First-principles data

Crystal  Symmetry  Case  Functional  Remark  Result  expt.
Sr2CrO2Cl2  I4/mmm  -  r2SCAN-L  not the ground state; doubtful: it includes the strain energy of another functional's geometry  E_f -2.5 eV/atom  -
Mo3Si4C7  R3m  -  HSE06  -  calculated energy gap 0.0 eV  -
YPtGe3  I4mm  -  LDA  -  calculated energy gap 0.0 eV  -
Ag  Fm-3m  (110) biaxial strain, ε∥ = +1.5%, ε⊥ = 0  PBEsol  -  electronic density of states near the Fermi level (within about 0.2 eV) 0.268 states/eV per atom; mean Fermi velocity ⟨vF⟩ 14.04 10⁵ m/s; Drude plasma energy ħω_p averaged over directions 9.094 eV; ρ0λ averaged over transport directions 8.500 10⁻¹⁶ Ω m²; E_strain 5.803 meV/atom; mean in-plane stress (negative in compression) 3.633 GPa  unstrained Ag (Fm-3m): plasma energy 9.01 eV
TiCu5  Cmmm  -  HSE06  -  E_f 0.1 eV/atom  -
MgCd2SbClI2  Pm  -  PBEsol  -  cell volume per atom 37 A^3/atom  -
Ti2Sn  P6_3/mmc  (0001) biaxial strain, ε = +3%  r2SCAN  -  cell volume per atom 19 A^3/atom  unstrained Ti2Sn (P63/mmc): volume 17.81 Å³/atom (diffraction)
Cs2MgPbSe2S2  C2  -  r2SCAN+SOC  -  cell volume per atom 32 A^3/atom  -
AuAsO2  P2_1/m  (001) biaxial strain, ε = -0.8%  r2SCAN  -  E_strain 0.354 meV/atom; mean in-plane stress (negative in compression) -0.468 GPa  -
Pb2SnSTeSe  Imm2  -  r2SCAN  doubtful  average electron effective mass 0.15 m0  -
FrInS2  C2/c  -  PBEsol  -  cell volume per atom 35 A^3/atom  -
RbInSbH  P3m1  -  HLE17  -  calculated energy gap 0.9 eV  -
IrAgCuGa  F-43m  -  HSE06  -  softest optical mode frequency at q = 0 (negative if unstable) 122.3 1/cm  -
GdLiO2  R-3m  -  r2SCAN  -  C33 210.3 GPa; C44 1.26 GPa; largest local magnetic moment (spin contribution) 6.921 μB; Voigt-Reuss-Hill Poisson ratio ν_VRH 0.398  -
NaYS2  P-3m1  -  LDA  -  cell volume per atom 22 A^3/atom  NaYS2 (R-3m): volume 22.49 Å³/atom (302 K, diffraction)
SnGe4Pb  Imm2  at 3 GPa  HISS  -  cell volume per atom 26 A^3/atom  -
WHf3S8  P-6m2  -  rVV10  -  E_f -1.3 eV/atom  -
CaPb2Br2Cl4  Cm  -  rVV10  -  E_f -1.7 eV/atom  -
R-Nb2O5  C2/m  -  r2SCAN  -  calculated energy gap 2.7 eV  Nb2O5 (Pbam): band gap 3.35 eV (powder, diffuse reflectance)
gamma-InSe  -  -  rev-vdW-DF2  -  cell volume per atom 30 A^3/atom  -
Pt2ZrS3Se3  P3m1  at 2 GPa  LDA  -  electronic density of states near the Fermi level (within about 0.2 eV) 0.130 states/eV per atom  -
MgIn2SiO6  R3  -  MVS  -  average electron effective mass 0.32 m0  -
Mg2SnGe2O8  C2/m  -  r2SCAN  doubtful: the cell and its end members may not have kept one structure  formation energy referenced to the C2/m phases of Mg2Ge3O8 and Mg2Sn3O8 22.20 meV/atom  -
MgGaAlSeS2Te  P1  (001) biaxial strain, ε = +1.6%  PBEsol  -  softest optical mode frequency at q = 0 (negative if unstable) 70.70 1/cm; ε∞ (isotropic average) 6.229; long-wavelength refractive index n∞ averaged over polarisation directions 2.496  -
InAl2GaO6  Cm  -  LDA  -  cell volume per atom 11 A^3/atom  -
wakefieldite (YVO4)  -  -  PBEsol  without LO-TO splitting  top zone-centre optical mode 900 1/cm  highest zone-centre phonon 891.1 cm⁻¹ (Raman)
Hg4SiGe3Te4  P3m1  (0001) biaxial strain, ε = -1.5%  r2SCAN  -  cell volume per atom 28 A^3/atom  -
GaAl2P3  P3m1  at 1 GPa  LDA  -  calculated energy gap 1.4 eV  -
Ti2ZnAl3  P63/mmc  on the lattice of Sc2ZnAl3  PBEsol  -  electronic density of states near the Fermi level (within about 0.4 eV) 0.724 states/eV per atom  -
InGaSe2  P3m1  at 2 GPa  HSE06+D3  without LO-TO splitting  top zone-centre optical mode 281 1/cm  -
CoGe2  Cmce  -  r2SCAN  -  largest Ge–ligand distance in the first coordination shell 2.985 Å  -
Lu2Se3  C2/c  -  HSE06  -  calculated energy gap 2.1 eV  -